Task: estimate the rVV10 result for TaFeSe4 (space group P-6m2) (no spin).
Answer: cell volume per atom 21.1 Å^3/atom

Experimentally, unstrained Na3Sb (P63/mmc) has a volume of 29.48 Å³/atom (diffraction).
Task: estimate the PET-OMAD-S (machine-learned potential) result for hexagonal sodium antimonide (space group P63/mmc) (-0.8% biaxial strain in the (0001) plane).
Answer: cell volume per atom 28.5 Å^3/atom

Task: estimate the r²SCAN result for GaAl2YO6 (space group R3).
Answer: cell volume per atom 10.0 Å^3/atom

Q: What does PET-OMAD-S (machine-learned potential) give for VTaSi2 (space group Pmmm) (at 5 GPa)?
A: The cell volume per atom is 13.7 Å^3/atom.